Computed values

TaLiO2 (R3m)
functional: DFT-PBEsol
Voigt–Reuss–Hill shear modulus: 89.65 GPa
aggregate Young's modulus Y (VRH): 228.4 GPa
elastic modulus C11: 475.4 GPa
elastic modulus C12: 111.4 GPa
elastic modulus C13: 37.08 GPa

boron monoselenide (BSe) (R-3m), at 1 GPa
functional: r²SCAN+D4
theoretical band gap Eg: 1.96 eV

Zr3Pt (Cmcm)
functional: DFT-HSE06
Debye temperature from elastic wave velocities: 240.4 K

Mo3WSe3Te5 (P3m1), under biaxial strain of -3% in the (0001) plane
functional: rev-vdW-DF2
avg. in-plane stress (+ = tension): -5.847 GPa

L12 SnNi3
functional: DFT-r2SCAN
volume per atom: 12.6 Å³/atom
experimental value: volume = 13.03 Å³/atom (diffraction)

Ni3AgCu2 (P3m1)
functional: PBEsol+SOC
density of electronic states g(E) within roughly 0.2 eV on either side of the Fermi level: 1.054 states/eV per atom
maximum local spin moment: 0.528 Bohr magnetons
max. abs. orbital moment on a single atom: 0.048 Bohr magnetons

Ti6AlGaN2 (Amm2)
functional: DFT-PBEsol
density of electronic states g(E) within roughly 0.2 eV on either side of the Fermi level: 0.602 states/eV per atom

BiCuSr (P-6m2)
functional: DFT-HSE06
elastic modulus C33: 74.05 GPa
elastic modulus C44: 18.47 GPa
Voigt-Reuss-Hill Poisson ratio ν_VRH: 0.240
longitudinal sound velocity vl (polycrystalline): 3.366 km/s
transverse acoustic velocity vT in polycrystalline form: 1.967 km/s
Debye temperature from elastic wave velocities: 212.8 K

rock-salt barium sulphide (Fm-3m)
functional: DFT-PBEsol
bulk modulus: 46 GPa
experimental value: bulk modulus = 55.1 GPa (high-pressure X-ray diffraction)

PbGe9 (I-4m2)
functional: vdW-DF-cx
density of electronic states g(E) within roughly 0.2 eV on either side of the Fermi level: 0.068 states/eV per atom

InIr2Nb2 (P4/mbm), at the lattice parameters of Nb2Co2In
functional: optB88-vdW
density of electronic states g(E) within roughly 0.2 eV on either side of the Fermi level: 0.577 states/eV per atom

Mo5WTa6 (Immm)
functional: DFT-r2SCAN
theoretical band gap Eg: 0.00 eV